Simulation summary

tetragonal InAl4PSb4 (space group I-4, No. 82); DFT-PBEsol; volume: 28.0 Å³ per atom
HfPtSn2S8 (space group C2/m); DFT (r2SCAN); volume: 22.8 Å³ per atom
monoclinic Pb2Zn3CdO6 (space group C2, No. 5); AM05; volume: 13.2 Å³ per atom
monoclinic In4NAs3 (space group Cm, No. 8); DFT-PBEsol; volume: 24.4 Å³ per atom
cubic K3NbSe4 (space group I-43m, No. 217); r²SCAN-L; volume: 32.0 Å³ per atom
trigonal Dy2O2Se (space group P-3m1, No. 164); DFT (r2SCAN); volume: 17.4 Å³ per atom
Ga4NAs3 (space group Cm); PET-OMAD-S (machine-learned potential); volume: 19.4 Å³ per atom
cubic CsRbV2N4 (space group F-43m, No. 216); PET-MAD-S 1.6 (machine-learned potential); volume: 17.7 Å³ per atom
monoclinic Cu5In (space group C2/m, No. 12); DFT (r2SCAN); volume: 13.1 Å³ per atom
monoclinic AuPS2 (space group Cm, No. 8); HSE06+D3; volume: 22.0 Å³ per atom
trigonal Ti2Sn3S7Se3 (space group P3m1, No. 156); HSE06+D3(BJ); volume: 21.2 Å³ per atom
triclinic NaAg2BiBr3Cl3 (space group P1, No. 1); PET-MAD-S 1.6 (machine-learned potential); volume: 28.3 Å³ per atom
tetragonal CuAlTe2 (space group I-42d, No. 122); r²SCAN+D3(BJ); volume: 26.9 Å³ per atom
rhombohedral LiLa2FeO6 (space group R-3, No. 148); DFT-PBEsol (remark: not the ground state); volume: 11.0 Å³ per atom
tetragonal ZrAg2In4 (space group P4/mmm, No. 123); hybrid DFT (HSE06); volume: 22.1 Å³ per atom
rhombohedral BiAsSe3 (space group R3m, No. 160), under 3 GPa; r²SCAN+D3(BJ); volume: 24.2 Å³ per atom
monoclinic Hg3ZnS3Te (space group Pm, No. 6); r²SCAN+rVV10; volume: 26.0 Å³ per atom
monoclinic Ba2SrPbTe4 (space group P2/m, No. 10); SCAN; volume: 40.0 Å³ per atom
trigonal Rh3Ag2Sb (space group P-3m1, No. 164), +1.2% isotropic strain within the (0001) plane; r²SCAN+SOC; volume: 16.0 Å³ per atom
tetragonal Cu2ZnHfS4 (space group I-42m, No. 121); hybrid DFT (HSE06); volume: 20.2 Å³ per atom
monoclinic Cu2GeS3, ε_[001] = -0.8%, uniaxial; DFT (r2SCAN); volume: 18.2 Å³ per atom
cubic Rb2SeCl6 (space group Fm-3m, No. 225); PET-MAD-S 1.6 (machine-learned potential); volume: 28.4 Å³ per atom [measured: volume = 27.59 Å³/atom (diffraction)]
orthorhombic Al2TaNbSe8 (space group Immm, No. 71); DFT-PBEsol; volume: 22.6 Å³ per atom
trigonal InGa3Te3S (space group P3m1, No. 156), -1% isotropic strain within the (0001) plane; r²SCAN+D3(BJ); volume: 29.0 Å³ per atom
rhombohedral Li2Zn2PSb (space group R3m, No. 160); revPBE0; volume: 18.7 Å³ per atom
Ba4GeP (space group P4/mmm); HISS; volume: 40.3 Å³ per atom
Ga2AlPSb2 (space group I-4m2); hybrid DFT (HSE06); volume: 20.9 Å³ per atom
monoclinic Mg2PbSe2S (space group C2/m, No. 12); DFT-PBEsol; volume: 21.9 Å³ per atom
triclinic BeAg2SnTe3Se (space group P1, No. 1); r²SCAN+D3(BJ); volume: 28.3 Å³ per atom
orthorhombic LaWN3 (space group Pmc21, No. 26); DFT (LDA); volume: 12.5 Å³ per atom
hexagonal CaCdNH (space group P63mc, No. 186); DFT-PBEsol; volume: 14.6 Å³ per atom
orthorhombic SiSe2 (space group C2221, No. 20); DFT (r2SCAN); volume: 28.7 Å³ per atom [measured: SiSe2 (Ibam): volume = 28.25 Å³/atom (diffraction)]